[PBE0] Cs2W3O9(TeO3) in P63: calculated bandgap energy = 4.89 eV
[vdW-DF-cx] chalcopyrite CdGeP2 in I-42d: E_f = -0.08 eV per atom; vs measured: formation enthalpy -97.2 kJ/mol
[BEEF-vdW] zinc-blende GaN in F-43m (remark: without LO-TO splitting): highest Γ-point phonon frequency = 512 cm^-1; vs measured: highest zone-centre phonon 552 cm⁻¹
[RPBE] orthorhombic BiNbO4: volume per atom = 15.2 Å3/atom; vs measured: volume 13.83 Å³/atom (diffraction)
[r²SCAN0] antifluorite Na2S in Fm-3m: calculated minimum vertical gap between the valence and conduction bands = 4.54 eV
[r²SCAN0] copper tin sulfide Cu2SnS3 in Cc: a = 6.645 angstrom, length of lattice vector b = 11.526 angstrom, unit-cell parameter c = 6.659 angstrom, β = 109.42 degrees; vs measured: a = 6.65, b = 11.53, c = 6.66 Å (powder, on the paper's own axes)
[r²SCAN0] inverse spinel MgIn2S4 in Imma: calculated bandgap energy = 3.07 eV
[LAK] Ca2N in R-3m: E_f = -0.82 eV per atom
[LAK] rock-salt YS in Fm-3m: longitudinal elastic wave velocity = 5.82 km/s, shear wave velocity = 3.13 km/s, Debye temp. = 354 K; vs measured: longitudinal speed of sound 5794 m/s (NaCl type, polycrystal), transverse speed of sound 3181 m/s, or 3.181 km/s (NaCl type, polycrystal), Debye temperature 358 K (single crystal, calorimetric, low-temperature specific heat)
[revPBE+D3] rock-salt SrSe (remark: of the electrons alone, at long wavelengths): RI = 2.28, Δn = 0.000; vs measured: refractive index 2.252 (at 540 nm)
[revPBE+D3] potassium gallium tin selenide KGaSnSe4 in I222: E_f = -0.67 eV per atom
[BEEF-vdW] Zn2MoO4(SeO3) in P21: E_f = -1.50 eV per atom